LiZnP [F-43m], at 6 GPa
functional: rSCAN
V/N: 14.4 Å3/atom
experimental value: LiZnP (F-43m) at ambient pressure: volume 16.08 Å³/atom (diffraction)